DFT results

HfTa3CN3 [Amm2]
functional: GGA-PBEsol
density: 14.82 g/cm³
mean distance to the nearest neighbour: 2.185 Å
lattice constant a: 3.124 Å
lattice constant b: 6.257 Å
lattice constant c: 8.887 Å
mean distance from the Ta site to its 6 nearest neighbours: 2.213 Å

In2Al4Sb3As3 [Cm]
functional: r2SCAN meta-GGA
density: 4.630 g/cm³
mean distance to the nearest neighbour: 2.556 Å
lattice constant a: 14.20 Å
lattice constant b: 4.269 Å
lattice constant c: 12.11 Å
β of the conventional cell: 115.0 °

Ta6CN5 [P2/m]
functional: r2SCAN meta-GGA
density: 14.96 g/cm³
mean distance to the nearest neighbour: 2.178 Å
lattice constant a: 5.413 Å
lattice constant b: 3.117 Å
lattice constant c: 7.681 Å
β of the conventional cell: 90.13 °

Y2Sc2BN5 [I4/mmm]
functional: GGA-PBE
density: 4.627 g/cm³
mean distance to the nearest neighbour: 1.939 Å
lattice constant a: 3.431 Å
lattice constant c: 21.25 Å
mean distance from the B site to its 6 nearest neighbours: 2.114 Å

NbTaSi2 [Pmm2]
functional: GGA-PBEsol
density: 8.768 g/cm³
mean distance to the nearest neighbour: 2.646 Å
lattice constant a: 3.235 Å
lattice constant b: 3.984 Å
lattice constant c: 4.849 Å
mean distance from the Nb site to its 12 nearest neighbours: 2.838 Å

double perovskite Ba2ScTaO6
functional: GGA-PBEsol
density: 7.214 g/cm³
mean distance to the nearest neighbour: 2.183 Å
lattice constant a: 8.190 Å
mean distance from the Sc site to its 6 nearest neighbours: 2.104 Å
expt.: a = 8.226 Å (powder, synchrotron X-ray diffraction)

La2Se2HI [Pmm2]
functional: PBE+D3(BJ)
density: 5.876 g/cm³
mean distance to the nearest neighbour: 2.691 Å
lattice constant a: 4.017 Å
lattice constant b: 4.109 Å
lattice constant c: 9.649 Å
mean distance from the La site to its first shell of neighbours: 2.360 Å

InAlBi2 [R-3m]
functional: GGA-PBE
density: 7.951 g/cm³
mean distance to the nearest neighbour: 3.020 Å
lattice constant a: 4.265 Å
lattice constant c: 22.26 Å
mean distance from the Bi site to its 6 nearest neighbours: 3.089 Å

Ca2PF [P-3m1]
functional: r2SCAN meta-GGA
density: 2.396 g/cm³
mean distance to the nearest neighbour: 2.796 Å
lattice constant a: 3.960 Å
lattice constant c: 6.641 Å
mean distance from the P site to its 6 nearest neighbours: 2.766 Å

HfTi2NbO8 [Cmmm]
functional: GGA-PBEsol
density: 6.111 g/cm³
mean distance to the nearest neighbour: 1.991 Å
lattice constant a: 6.625 Å
lattice constant b: 6.659 Å
lattice constant c: 6.100 Å
mean distance from the Nb site to its 6 nearest neighbours: 2.000 Å

InB7N8 [Cm]
functional: r²SCAN+D3(BJ)
density: 2.819 g/cm³
mean distance to the nearest neighbour: 1.488 Å
lattice constant a: 16.32 Å
lattice constant b: 2.531 Å
lattice constant c: 8.687 Å
β of the conventional cell: 96.58 °

Pb2HgS2Te [P3m1]
functional: GGA-PBEsol
density: 7.446 g/cm³
mean distance to the nearest neighbour: 2.733 Å
lattice constant a: 4.851 Å
lattice constant c: 8.828 Å
mean distance from the Pb site to its 4 nearest neighbours: 2.823 Å

In4As3Sb [Amm2]
functional: GGA-PBEsol
density: 5.608 g/cm³
mean distance to the nearest neighbour: 2.660 Å

Na2Zn3Te4 [P-43m]
functional: DFT-LDA
density: 4.936 g/cm³
mean distance to the nearest neighbour: 2.723 Å
lattice constant a: 6.326 Å
mean distance from the Zn site to its 4 nearest neighbours: 2.730 Å

ScAl4BN6 [P3m1]
functional: GGA-PBEsol
density: 3.313 g/cm³
mean distance to the nearest neighbour: 1.824 Å
lattice constant a: 3.093 Å
lattice constant c: 14.99 Å
mean distance from the Sc site to its 4 nearest neighbours: 2.009 Å

Hf2ZrC3 [I4/mmm]
functional: GGA-PBEsol
density: 10.80 g/cm³
mean distance to the nearest neighbour: 2.304 Å
lattice constant a: 3.274 Å
lattice constant c: 13.89 Å
mean distance from the Zr site to its 6 nearest neighbours: 2.319 Å

MnBiTe3 [C2/m]
functional: rev-vdW-DF2
density: 7.179 g/cm³
mean distance to the nearest neighbour: 2.759 Å
lattice constant a: 7.329 Å
lattice constant b: 12.52 Å
lattice constant c: 6.832 Å
β of the conventional cell: 107.3 °

Rb2MoPAs [Immm]
functional: GGA-PBEsol
density: 4.367 g/cm³
mean distance to the nearest neighbour: 2.759 Å
lattice constant a: 4.720 Å
lattice constant b: 4.892 Å
lattice constant c: 12.28 Å
mean distance from the Mo site to its 4 nearest neighbours: 2.403 Å

RbSn2N3O12 [R-3]
functional: r2SCAN meta-GGA
density: 4.631 g/cm³
mean distance to the nearest neighbour: 1.534 Å
lattice constant a: 7.745 Å
lattice constant c: 23.06 Å
mean distance from the N site to its 4 nearest neighbours: 1.379 Å

BiScO3 [R3c]
functional: GGA-PBE
density: 7.111 g/cm³
mean distance to the nearest neighbour: 2.113 Å
lattice constant a: 5.780 Å
lattice constant c: 14.62 Å
mean distance from the Sc site to its 6 nearest neighbours: 2.143 Å

SnMgS2 [P4mm]
functional: rev-vdW-DF2
density: 3.520 g/cm³
mean distance to the nearest neighbour: 2.552 Å
lattice constant a: 4.908 Å
lattice constant c: 4.056 Å
mean distance from the Mg site to its 4 nearest neighbours: 2.471 Å

Pb2NbSnSe6 [P4/mmm]
functional: GGA-PBE
density: 6.333 g/cm³
mean distance to the nearest neighbour: 2.732 Å
lattice constant a: 5.142 Å
lattice constant c: 10.91 Å
mean distance from the Se site to its 2 nearest neighbours: 2.623 Å

Hf4Si3Ge [Cmmm]
functional: DFT-LDA
density: 10.69 g/cm³
mean distance to the nearest neighbour: 2.692 Å
lattice constant a: 7.692 Å
lattice constant b: 9.297 Å
lattice constant c: 3.784 Å
mean distance from the Hf site to its 12 nearest neighbours: 2.904 Å

LaIn3 [Pm-3m]
functional: GGA-PBE
density: 7.277 g/cm³
mean distance to the nearest neighbour: 3.391 Å
lattice constant a: 4.796 Å
mean distance from the In site to its 12 nearest neighbours: 3.391 Å
expt.: a = 4.732 Å

Ta2O5 [Pmmn]
functional: r2SCAN meta-GGA
density: 7.558 g/cm³
mean distance to the nearest neighbour: 1.919 Å
lattice constant a: 3.844 Å
lattice constant b: 13.04 Å
lattice constant c: 3.873 Å
shortest distance from Ta to another atom: 1.886 Å
expt.: Ta2O5 (α, orthorhombic (low)): density 8.3 g/cm³

Mg3TeO6 [R-3]
functional: GGA-PBEsol
density: 4.442 g/cm³
mean distance to the nearest neighbour: 1.961 Å
lattice constant a: 8.610 Å
lattice constant c: 10.36 Å
mean distance from the Mg site to its 6 nearest neighbours: 2.122 Å
expt.: density 4.47 g/cm³ (rhombohedral Mg3TeO6 type, X-ray density), a = 8.597, c = 10.316 Å (rhombohedral Mg3TeO6 type, X-ray diffraction)

Ti2Si3C5 [P3m1]
functional: r2SCAN meta-GGA
density: 3.490 g/cm³
mean distance to the nearest neighbour: 1.922 Å
lattice constant a: 3.176 Å
lattice constant c: 13.07 Å
mean distance from the Ti site to its 4 nearest neighbours: 2.001 Å

Mg3Zn5Te8 [Pm]
functional: r2SCAN meta-GGA
density: 4.837 g/cm³
mean distance to the nearest neighbour: 2.677 Å
lattice constant a: 10.53 Å
lattice constant b: 4.400 Å
lattice constant c: 10.54 Å
β of the conventional cell: 93.01 °

Cs2TaNbO6 [Pmm2]
functional: GGA-PBE
density: 5.668 g/cm³
mean distance to the nearest neighbour: 2.130 Å
lattice constant a: 3.857 Å
lattice constant b: 7.713 Å
lattice constant c: 6.260 Å
mean distance from the Cs site to its 12 nearest neighbours: 3.371 Å

HfSeTe [P-3m1]
functional: PBE+D3(BJ)
density: 8.005 g/cm³
mean distance to the nearest neighbour: 2.748 Å
lattice constant a: 3.739 Å
lattice constant c: 13.20 Å
mean distance from the Hf site to its 6 nearest neighbours: 2.787 Å

TiWSi4 [Amm2]
functional: GGA-PBE
density: 6.720 g/cm³
mean distance to the nearest neighbour: 2.568 Å
lattice constant a: 3.889 Å
lattice constant b: 3.382 Å
lattice constant c: 12.93 Å
mean distance from the W site to its 10 nearest neighbours: 2.639 Å

CaCl2 [R-3m]
functional: PBE+D3(BJ)
density: 2.261 g/cm³
mean distance to the nearest neighbour: 2.747 Å
lattice constant a: 4.114 Å
lattice constant c: 16.68 Å
mean distance from the Ca site to its 6 nearest neighbours: 2.747 Å
expt.: CaCl2 (hydrophilite, Pnnm): density 2.15 g/cm³